Computed values

hafnium triselenide in P21/m
functional: HSE06+D3
V/N: 23.7 Å^3/atom

Zr2V2Ge3 in C2/m
functional: PBEsol
V/N: 16.6 Å^3/atom

Co2Pd6Ni in Fmmm
functional: EAM (force field)
V/N: 13.7 Å^3/atom

K2NaFeBr6 in Fm-3m
functional: HSE06
remark: not the ground state
V/N: 31.6 Å^3/atom

RuFeIr4 in Pmmm
functional: SevenNet-0 (machine-learned potential)
V/N: 13.9 Å^3/atom

Sc5BiSe4 in Immm
functional: SevenNet-0 (machine-learned potential)
V/N: 22.1 Å^3/atom

Cr2Mn3Al in P4/mmm, under 2.5 GPa
functional: PBEsol
V/N: 11.0 Å^3/atom

ordered Al0.5Ga0.5N in P3m1, P3m1-ordered, unlike-pair fraction 38%
functional: PET-MAD-S 1.6+D3(BJ) (machine-learned potential)
V/N: 10.8 Å^3/atom

LiYTi2O6 in R3
functional: PBEsol
V/N: 10.8 Å^3/atom

HfWSi2C4 in P3m1, P3m1 order with 20% unlike pairs
functional: PET-OMAD-S (machine-learned potential)
V/N: 12.2 Å^3/atom

ordered BaCuCrTe0.5S2.5 in Pm
functional: HSEsol
V/N: 21.4 Å^3/atom

Ni2AuIn2 in P3m1
functional: r2SCAN
V/N: 16.8 Å^3/atom

Co4Ni3Cu in P2/m
functional: EAM (force field)
V/N: 11.1 Å^3/atom

Mn3Si in Fm-3m
functional: LDA
remark: doubtful: the cell isn't fully relaxed
V/N: 10.3 Å^3/atom
measured: volume 11.71 Å³/atom (diffraction)

CuV3O8 in C2/m, (010)-plane biaxial strain: -0.5%
functional: SevenNet-l3i5 (machine-learned potential)
V/N: 12.8 Å^3/atom

Rb4MoS4 in P-43m
functional: PBEsol
V/N: 32.0 Å^3/atom

Ga5N2P2As in Imm2, +1% uniaxial strain parallel to [010]
functional: MACE-MPA-0 (machine-learned potential)
V/N: 17.4 Å^3/atom

C14 TiCr2 in P63/mmc, -3% biaxial strain in the (0001) plane
functional: r2SCAN+rVV10
V/N: 12.8 Å^3/atom
measured: unstrained TiCr2 (P63/mmc): volume 14.05 Å³/atom (diffraction)

spinel CoNi2O4 in Fd-3m
functional: r2SCAN
V/N: 9.6 Å^3/atom

BaAl2TiO6 in I-42m
functional: PBEsol
V/N: 10.5 Å^3/atom

Ag9Cu in P4/m
functional: PBEsol
V/N: 16.1 Å^3/atom

RuAl4Ni5 in P3m1
functional: PET-OMat-S (machine-learned potential)
V/N: 13.0 Å^3/atom

CaAl2 in R-3m
functional: r2SCAN
V/N: 24.8 Å^3/atom
measured: CaAl2 (Fd-3m): volume 21.49 Å³/atom (diffraction)

sodium titanium disulfide in P-3m1
functional: HSE06
V/N: 17.9 Å^3/atom
measured: NaTiS2 (R-3m): volume 17.87 Å³/atom (diffraction)